{"compound": "Yb₂NiOs₃ intermetallic", "space_group": "R-3m, No. 166", "method": "HSE06", "calculated electronic band gap [eV]": 0.0}
{"compound": "C₁₁H₁₄BrNO₃S", "space_group": "P-1, No. 2", "method": "HSE06", "calculated electronic band gap [eV]": 4.8}
{"compound": "ordered LaTe₀.₂₅S₀.₇₅", "space_group": "P6₃/mmc, No. 194", "method": "HSE06", "calculated electronic band gap [eV]": 0.0}
{"compound": "LaBTeO₅", "space_group": "Pbca, No. 61", "method": "HSE06", "calculated electronic band gap [eV]": 5.4}
{"compound": "Zr₃RuRh₂Ga₃ intermetallic", "space_group": "P-62m, No. 189", "method": "r²SCAN", "calculated electronic band gap [eV]": 0.0}
{"compound": "Hf₄N₃S", "space_group": "P6₃/mmc, No. 194", "method": "HSE06", "calculated electronic band gap [eV]": 0.0}
{"compound": "Bi₆GeTe₁₀", "space_group": "R-3m, No. 166", "method": "HSE06", "calculated electronic band gap [eV]": 0.9}
{"compound": "Rb2BrF", "space_group": "P4/nmm", "method": "HSE06", "calculated electronic band gap [eV]": 5.6}
{"compound": "CaScPt₂ intermetallic", "space_group": "P4/mmm, No. 123", "method": "r²SCAN", "calculated electronic band gap [eV]": 0.0}
{"compound": "RbFeIrO₆ (rubidium iron iridium oxide)", "space_group": "C2, No. 5", "method": "HSE06", "calculated electronic band gap [eV]": 1.7}
{"compound": "P₂S₃", "space_group": "P2₁/c, No. 14", "method": "HSE06", "calculated electronic band gap [eV]": 3.1}
{"compound": "Y₄Co₁₆B₃C", "space_group": "P-6m2, No. 187", "method": "r²SCAN", "calculated electronic band gap [eV]": 0.0}
{"compound": "Hf₅ZrC₆ (hafnium zirconium carbide)", "space_group": "C2/m, No. 12", "method": "HSE06", "calculated electronic band gap [eV]": 0.0}
{"compound": "CoGa₂F₉ (cobalt gallium fluoride)", "space_group": "C2/m, No. 12", "method": "r2SCAN+U", "calculated electronic band gap [eV]": 2.5}
{"compound": "Ba₂BeNpS₅ (barium beryllium neptunium sulfide)", "space_group": "Cmc2₁, No. 36", "method": "HSE06", "calculated electronic band gap [eV]": 2.6}
{"compound": "C₁₄H₁₀N₂O₄S", "space_group": "P-1, No. 2", "method": "HSE06", "calculated electronic band gap [eV]": 3.0}
{"compound": "Li₂TiOsO₆ (lithium titanium osmium oxide)", "space_group": "R3, No. 146", "method": "r²SCAN", "calculated electronic band gap [eV]": 0.0}
{"compound": "C₁₀H₄BrFO₃", "space_group": "P2₁2₁2₁, No. 19", "method": "r2SCAN+rVV10", "calculated electronic band gap [eV]": 3.0}
{"compound": "AgBi₂NbO₆ (silver bismuth niobium oxide)", "space_group": "P2₁/c, No. 14", "method": "HSE06", "calculated electronic band gap [eV]": 3.1}
{"compound": "CaFeO3", "space_group": "R-3c", "method": "HSE06", "calculated electronic band gap [eV]": 0.0}
{"compound": "SrIBr₂", "space_group": "C2/m, No. 12", "method": "HSE06", "calculated electronic band gap [eV]": 2.7}
{"compound": "Zn(HSeO₃)₂·4H₂O", "space_group": "C2/c, No. 15", "method": "HSE06", "calculated electronic band gap [eV]": 6.4}
{"compound": "KPuF6", "space_group": "P-31c", "method": "HSE06", "calculated electronic band gap [eV]": 3.8}
{"compound": "Sr₂ZnMoO₆ (strontium zinc molybdenum oxide)", "space_group": "I4/m, No. 87", "method": "HSE06", "calculated electronic band gap [eV]": 3.6, "experiment": "band gap 2.7 eV (powder, diffuse reflectance)"}